Calculated properties

Bi1 Cu1 I1 O6 (C2/c, No. 15) / DFT-r2SCAN / volume 13.0 Å^3/atom
Hf1 Pd2 Sn2 Ti1 (Pm, No. 6) / DFT-r2SCAN / volume 20.4 Å^3/atom
Nd1 Pm2 S6 Tl3 (C2/m, No. 12) / r²SCAN+rVV10 / volume 27.4 Å^3/atom
Bi1 Dy2 O2 (I4/mmm, No. 139) / DFT-r2SCAN / volume 20.0 Å^3/atom
CdCo2Br6 (C2/m) / r²SCAN+U+rVV10 / volume 29.4 Å^3/atom
Y2Pt3GaSi4 (P-4m2) / DFT-r2SCAN / volume 17.2 Å^3/atom
Ho2 Rh1 Si3 (P6₃/mmc, No. 194) / DFT-r2SCAN / volume 18.6 Å^3/atom; vs expt.: Ho2 Rh1 Si3 (P-62c): volume = 18.41 Å³/atom (diffraction)
Cl8 Li2 Mn3 (Cmce, No. 64) / r²SCAN+U / volume 22.4 Å^3/atom
Cl6 Cr1 Cs1 Sr1 (P312, No. 149) / r²SCAN+U+rVV10 / volume 33.9 Å^3/atom
U₃F₁₂·H₂O (Cm, No. 8) / r²SCAN+U / volume 13.4 Å^3/atom; vs expt.: volume = 13.32 Å³/atom (100 K, diffraction)
Mg8NiSn2 (Immm) / DFT-r2SCAN / volume 21.1 Å^3/atom
Au1 K2 O4 P1 (P2₁/m, No. 11) / DFT-r2SCAN / volume 16.9 Å^3/atom
Br1 Cl1 O2 Sr2 Zn1 (I4mm, No. 107) / DFT-r2SCAN / volume 19.2 Å^3/atom
Fe1 Ga2 Pt5 (Cmmm, No. 65) / DFT-r2SCAN / volume 14.7 Å^3/atom
Au1 Ni2 Zn3 Zr3 (P-62m, No. 189) / DFT-r2SCAN / volume 16.4 Å^3/atom
Ba2 Si5 Sr2 Zn3 (P-6m2, No. 187) / DFT-r2SCAN / volume 25.0 Å^3/atom
C₁₃H₁₂F₂N₂O₄ (Pc, No. 7) / r²SCAN+rVV10 / volume 9.1 Å^3/atom
C₄H₃CuI₂N₂ (P2₁/c, No. 14) / r²SCAN+rVV10 / volume 15.6 Å^3/atom; vs expt.: volume = 16.12 Å³/atom (293 K, diffraction)
C₆H₄Ag₂N₈ (Pna2₁, No. 33) / r²SCAN+rVV10 / volume 11.0 Å^3/atom; vs expt.: volume = 11.56 Å³/atom (298 K, diffraction)
Cu1 O8 P2 Sb1 (P2₁/m, No. 11) / DFT-r2SCAN / volume 12.3 Å^3/atom
Ac1 Mn1 O4 (I4₁/amd, No. 141) / r²SCAN+U / volume 16.0 Å^3/atom
As3 Be3 Gd1 (R-3, No. 148) / DFT-r2SCAN / volume 18.1 Å^3/atom
Hg2 Se6 Tl3 U1 (C2/m, No. 12) / r²SCAN+rVV10 / volume 28.6 Å^3/atom
CaCuScTeS2 (Cmcm) / DFT-r2SCAN / volume 22.6 Å^3/atom